Computed values

TiO2 (Pna21), -1% uniaxial strain along [010]
functional: HISS
theoretical minimum vertical band gap: 5.760 eV
experiment: unstrained TiO2 (anatase, I41/amd): smallest direct gap 3.98 eV (experiment quoted from earlier work)

hexagonal Na3Sb (P63/mmc), at 8 GPa
functional: rSCAN
theoretical minimum vertical band gap: 1.631 eV
experiment: Na3Sb (hexagonal, Na3As type, P63/mmc): band gap 1.1 eV (n-type)